At the PET-OMat-S (machine-learned potential) level, RbPbSbCl6 [P312] (at 1 GPa) shows a V/N of 34.3 A^3/atom.
According to GGA-PBEsol, LiInMn2Sn2 [Imma] has a V/N of 18.8 A^3/atom.
At the DFT-LDA level, In4Ga2As3Sb3 [P3m1] (+1% uniaxial strain along [1-100]) shows a V/N of 28.9 A^3/atom.
According to optPBE-vdW, ordered In₀.₂₅Ga₀.₇₅P₀.₇₅Sb₀.₂₅ [#6] has a V/N of 24.7 A^3/atom.
According to GGA-PBEsol, Ta₂NiSi₂ [#71] has a V/N of 13.8 A^3/atom.
According to MS1, Nb₂V₃Fe [#166] has a V/N of 14.4 A^3/atom.
At the GGA-PBEsol level, yttrium oxyselenide (Y₂O₂Se) [#164] ((0001) biaxial strain, ε = +2.4%) shows a V/N of 17.4 A^3/atom.
At the PET-OMat-S (machine-learned potential) level, Hg₃Mg₄Se₇ [#146] shows a V/N of 28.5 A^3/atom.
At the r²SCAN level, Ta6C5 [C2/m] (+1% biaxial strain in the (001) plane) shows a V/N of 12.1 A^3/atom.
At the Stillinger-Weber (force field) level, Zn₆S₅Te [#8] shows a V/N of 21.4 A^3/atom.
According to DFT-LDA, Y₂CBr₂ [#166] has a V/N of 22.2 A^3/atom.
At the r2SCAN+SOC level, Nb₄Co₃Ir [#139] (-1.5% [110] uniaxial strain) shows a V/N of 14.4 A^3/atom.
According to DFT-LDA, Ag2CO3 [P21/m] (at 10 GPa) has a V/N of 10.5 A^3/atom. Experiment gives Ag2CO3 (P21/m) at ambient pressure a volume of 12.57 Å³/atom (diffraction).
According to HSE, Pb2TiNbO6 [P4/mmm] (+1% biaxial strain in the (001) plane) has a V/N of 12.8 A^3/atom.
At the HSE12 level, AgAl2O3I [Cm] shows a V/N of 16.1 A^3/atom.
According to HSE, Cs₂FeCdC₆N₆ [#225] has a V/N of 19.6 A^3/atom.
According to r²SCAN, Sr2GeO4 [P21/m] has a V/N of 15.7 A^3/atom.
At the OFR2 level, VMo₃Ru₄ [#187] shows a V/N of 14.2 A^3/atom.
According to GGA-PBEsol, NaLiZnS₂ [#156] has a V/N of 17.9 A^3/atom.
According to r²SCAN, ordered MgPbSe₁.₅Te₀.₅ [#8] has a V/N of 27.0 A^3/atom.
According to DFT-LDA, I₂Br [#5] has a V/N of 35.8 A^3/atom.
At the HSE level, Y₂Fe₂Ga [#71] (remark: doubtful) shows a V/N of 21.2 A^3/atom.
At the GGA-PBEsol level, ordered PtSn₀.₂₅Si₀.₇₅S [#1] shows a V/N of 16.8 A^3/atom.
At the HSE level, copper(I) chromite (CuCrO₂) [#63] (remark: doubtful) shows a V/N of 10.9 A^3/atom. As measured, CuCrO2 (R-3m) has a volume of 10.91 Å³/atom (diffraction).
According to GGA-PBEsol, AgInSe₂O₈ [#12] has a V/N of 14.7 A^3/atom.
At the r²SCAN level, CaPdO₃ [#182] shows a V/N of 13.6 A^3/atom.
At the PET-OMat-S (machine-learned potential) level, NaAgHgSiTe4 [I-4] shows a V/N of 34.3 A^3/atom.
At the r2SCAN-L level, InAl₂N₃ [#156] shows a V/N of 12.1 A^3/atom.
According to r²SCAN, ordered Cd₀.₄Hg₀.₆Te [#160] ((0001) biaxial strain, ε = -3%) has a V/N of 34.1 A^3/atom.
According to AM05, LiTiRhPb [#216] has a V/N of 15.7 A^3/atom.
According to r²SCAN, ordered CuGe₂Sb₀.₅As₂.₅ [#8] has a V/N of 23.0 A^3/atom.
According to DFT-LDA, LaCO [#12] has a V/N of 16.5 A^3/atom.